With PBE+D3(BJ), we obtain for HfSnSe2Te2 in P-6m2 (pressure: 3 GPa) a mean atomic volume of 25 Å3/atom.

With PBEsol, we obtain for MoPt9 in P-6m2 a mean atomic volume of 15 Å3/atom.

Calculations on LuScNi4O8 in C2/m with HSEsol yield a computed bandgap of 0.0 eV.

Experimentally, TiN (Fm-3m) has a volume of 9.49 Å³/atom (diffraction). Calculations on TiN in P63/mmc with SevenNet-l3i5 (machine-learned potential) yield a mean atomic volume of 10 Å3/atom.

With PBEsol, we obtain for ordered Cd0.1Zn0.9 in Amm2 a density of states within about 0.2 eV of the Fermi energy of 0.244 states/eV per atom.

With PBEsol, we obtain for Fe3PtPd4 in P4/mmm a mean atomic volume of 14 Å3/atom.

Calculations on Pb3SnTi2O9 in Cmmm with PBEsol yield a frequency of the lowest Γ-point optical mode (negative values denote imaginary frequencies) of -149.5 cm⁻¹.

With PBEsol, we obtain for Zn7S5Se2 in I-4m2 (+2.25% shear, axes [001] and [100]) a hole effective mass (harmonic mean over directions) of 0.344 m_e, a total energy per atom referenced to zero strain of 1.440 meV/atom and a shearing stress of 1.016 GPa.

Calculations on ZrS2 in P21/c ((001) in-plane biaxial strain of +2.4%, no out-of-plane cell relaxation) with PBEsol yield a hole effective mass (harmonic mean over directions) of 0.470 m_e, a total energy per atom referenced to zero strain of 13.33 meV/atom and a mean in-plane stress (negative in compression) of 4.411 GPa.

Calculations on ordered WSe1.75Te0.25 in P3m1 ((0001) biaxial strain, ε = -4.5%) with PBE+D3(BJ) yield an average electron effective mass of 0.36 m_e.

Calculations on BaTe2 in I4/mcm ((001) biaxial strain, ε = +2%) with PBEsol yield a computed minimum direct band gap of 1.149 eV.

Calculations on NbW3Se8 in Imm2 ((010) biaxial strain, ε = -1%) with PBE+D3(BJ) yield a computed bandgap of 0.0 eV.